Computed values

According to PBEsol, ZrWSi (P3m1) has a volume per atom of 18 Å3/atom.
According to PET-OMAD-S (machine-learned potential), tetragonal W$_{2}$Ge$_{3}$ (I4/mmm, tetragonal) has a volume per atom of 15 Å3/atom.
According to LDA, ZnAl2Se4 (I-4) has a volume per atom of 23 Å3/atom. In experiments on it, the volume is 23.58 Å³/atom (diffraction).
According to MS2, CsCl-type HfRu has a volume per atom of 17 Å3/atom. Experiment gives HfRu (Pm-3m) a volume of 16.90 Å³/atom (diffraction).